First-principles data

Calculations on Pt2Si [I4/mmm] (+0.5% biaxial strain in the (001) plane) with PET-OMAD-S (machine-learned potential) (remark: doubtful) yield an E_strained − E_unstrained of 0.393 meV per atom and a ⟨σ∥⟩ (tension positive) of 0.888 GPa. With GGA-PBEsol, we obtain for YAl2Si2 [P-3m1, trigonal] a volume per atom of 20 A^3/atom. In experiments on YAl2Si2 (P-3m1), the volume is 20.06 Å³/atom (diffraction). Calculations on NaBiTe2 [P4/mmm] with GGA-PBE (remark: doubtful: it includes the strain energy of another functional's geometry) yield a formation energy per atom of -0.4 eV per atom. With r²SCAN, we obtain for β-tridymite SiO2 [P63/mmc] (-0.8% biaxial strain in the (10-10) plane) an average electron effective mass of 0.61 mₑ. When SiO2 (amorphous) is measured, the electron mass is 0.5 m_e (film, tunnelling effective mass, thermally grown thin oxide, Fowler-Nordheim tunnelling). With r2SCAN+rVV10, we obtain for ReSeTe [P-6m2, hexagonal] a density of electronic states g(E) within roughly 0.2 eV on either side of the Fermi level of 0.659 states/eV per atom, a DOS spin polarization near EF of 38.86 % and a maximum site-projected spin moment of 0.936 μ_B. With HSE, we obtain for Li2SnF6 [P-31m, trigonal] a calculated Eg of 7.4 eV. With GGA-PBE, we obtain for Pb2GeSi [R3m, rhombohedral] (in the unit cell of Sn2GeSi) a density of electronic states g(E) within roughly 0.2 eV on either side of the Fermi level of 0.645 states/eV per atom and an average band velocity magnitude at EF of 6.244 10⁵ m/s. Calculations on Ba2YPaO6 [Fm-3m] (at 2.5 GPa) with SCAN yield a calculated Eg of 4.0 eV. With GGA-PBEsol, we obtain for AuCuSnBi [P3m1, trigonal] a volume per atom of 22 A^3/atom. With PBE+U, we obtain for RbNiSO4 [P21, monoclinic] a magnetization M of 0.1 μ_B/atom. Calculations on LiCrTiO4 [Imma, orthorhombic] ((010) biaxial strain, ε = +0.8%) with MACE-MPA-0 (machine-learned potential) yield a volume per atom of 11 A^3/atom. With PET-OMat-S (machine-learned potential), we obtain for Pt2GeSi [Pmc21, orthorhombic] (under uniaxial strain of -3% in the [010] direction) an E_strained − E_unstrained of 6.731 meV per atom and a uniaxial stress σ (positive in tension) of -4.414 GPa.